Crystal, Space group, observed, Functional, Result
Nb3Be2Si2, Immm, -, r2SCAN meta-GGA, E_f -0.61 eV/atom
cubic Sn₃As₄, P4̄3m, -, r2SCAN meta-GGA, net magnetic moment μ 0.00 Bohr magnetons per atom
orthorhombic ZnTa₂O₆, Pbcn, volume 11.32 Å³/atom (diffraction), r2SCAN meta-GGA, volume per atom 11.3 Å³/atom
hexagonal Si₂O₃, P6̄2c, -, HSE06 hybrid DFT, computed band-gap energy 5.63 eV
monoclinic Ag₂MgGeTe₄, Pc, -, "AMSET without the carriers' screening of phonons (r2SCAN's bands fitted to HSE06's, with spin-orbit coupling)", "relative contribution of polar optical phonons to hole scattering in the pure crystal at 900 K 91 %; best-to-worst-axis S²σ ratio at 900 K from AMSET, at the hole concentration that maximises the best-axis S²σ 1.1; AMSET best-axis power factor S²σ at optimal hole doping at 900 K 15.1 μW/(cm K²); p-type conductivity at p = 10¹⁹ cm⁻³ and 900 K (AMSET) 25 S/cm; AMSET carrier mobility at a p-type doping level of 10¹⁹ cm⁻³ and T = 900 K 16 cm2/V·s"
monoclinic Al₂O₃, Cm, "Al2O3 (R-3c): volume 8.49 Å³/atom (298 K, diffraction)", r2SCAN meta-GGA, volume per atom 10.4 Å³/atom
Ra7BaPt2Te2, P3m1, -, r2SCAN+rVV10, mass density 6.31 g/cm³; crystal binding energy relative to isolated atoms 3.53 eV/atom; DOS at the Fermi level 0.48 per eV per atom
orthorhombic GaAlTiO₅, Amm2, -, "r2SCAN, of the electrons alone, at long wavelengths", birefringence magnitude 0.092; optical refractive index 2.029